DFT results

| Formula | Space group | Functional | Remark | Net magnetic moment [μB/atom] | experiment |
|---|---|---|---|---|---|
| B2 RuZr | - | rVV10 | - | 0.00 | - |
| columbite-type Nb2NiO6 | - | revPBE+D3 | D3 may have made this false | 0.22 | - |
| orthorhombic C2Cr3 | Pnma, orthorhombic | PBE0 | in its own antiferromagnetic order | 0.00 | - |
| cubic Pt3Tm | Pm-3m, cubic | r2SCAN+rVV10 | 4f moments left out | 0.00 | - |
| inverse spinel NiFe2O4 | Imma | optB88-vdW | - | 0.28 | NiFe2O4 (inverse spinel, Fd-3m): saturation moment per atom = 0.333 μB (approximate, low temperature) |
| Y5Sn3 | P63/mcm | r2SCANh | - | 0.00 | - |
| C15 HfV2 | Fd-3m, cubic | PBE0 | in its own antiferromagnetic order | 0.00 | - |
| orthorhombic Cl4Cs2Cu | Pnma, orthorhombic | PBE | in its own antiferromagnetic order | 0.00 | Cl4Cs2Cu (I4/mmm): saturation moment per atom = 0.1457 μB (along c, 2 K, magnetometry) |
| hexagonal Pb3Y5 | P6_3/mcm, hexagonal | MS2 | - | 0.00 | - |
| CoF2 | P42/mnm | HSE06 | in its own antiferromagnetic order | 0.00 | - |
| Rb2CuCl4 | Cmce | HSEsol | - | 0.14 | - |
| cementite (CFe3) | - | AM05 | - | 1.21 | saturation moment per atom = 1.2 μB (cementite, 291 K, average per Fe atom at 18 C) |
| hexagonal CCr2Ga | P6_3/mmc, hexagonal | PBE0 | in its own antiferromagnetic order | 0.00 | - |
| tetragonal BaMn2P2 | I4/mmm, tetragonal | vdW-DF3-opt2 | - | 0.56 | - |
| 1T-NiTe2 | - | rVV10 | - | 0.00 | - |
| FeB-type BMn | Pnma, orthorhombic | optB86b-vdW | - | 0.92 | saturation moment per atom = 0.915 μB (orthorhombic FeB-type, ceramic, 5 K, SQUID magnetic hysteresis) |
| tetragonal Ba2Cl2Cu3O4 | I4/mmm, tetragonal | optB88-vdW | - | 0.07 | - |
| Ca3Fe2Si3O12 | Ia-3d | vdW-DF3-opt2 | in its own antiferromagnetic order | 0.00 | - |
| tetragonal Cr5Ge3 | I4/mcm, tetragonal | MS2 | in its own antiferromagnetic order | 0.00 | - |
| 6H-B phase of Ba3NiO9Sb2 | - | PBE+D3 | in its own antiferromagnetic order | 0.00 | - |
| ilmenite FeO3Ti | R-3, rhombohedral | PBE0 | - | 0.80 | - |
| monoclinic Cl2MoO | C2/m, monoclinic | PBEsol | - | 0.00 | - |
| tetragonal Si2U | I4_1/amd, tetragonal | revPBE+D3 | in its own antiferromagnetic order | 0.00 | - |
| monoclinic CrP4 | C2/c, monoclinic | BLYP | in its own antiferromagnetic order | 0.00 | - |
| orthorhombic CeTe3 | Cmcm, orthorhombic | vdW-DF3-opt2 | in its own antiferromagnetic order | 0.00 | - |
| lawrencite (Cl2Fe) | R-3m, rhombohedral | rev-vdW-DF2 | in its own antiferromagnetic order | 0.00 | saturation moment per atom = 1.467 μB (single crystal, in a saturating field, 4.2 K, saturation magnetisation above the metamagnetic transition) |
| β-Mo2N | - | vdW-DF3-opt2 | - | 0.00 | - |
| monoclinic O49W18 | P2/m, monoclinic | r2SCAN+U | in its own antiferromagnetic order | 0.00 | - |
| B20 MnSi | - | BEEF-vdW | - | 0.50 | saturation moment per atom = 0.2 μB (cubic B20, single crystal, SQUID magnetometry) |
| monoclinic Al13Fe4 | - | PBE | - | 0.00 | - |
| orthorhombic GaY | Cmcm, orthorhombic | BEEF-vdW | - | 0.00 | - |
| half-Heusler MnNiSb | F-43m | HSEsol | - | 1.38 | saturation moment per atom = 1.33 μB (C1_b half-Heusler) |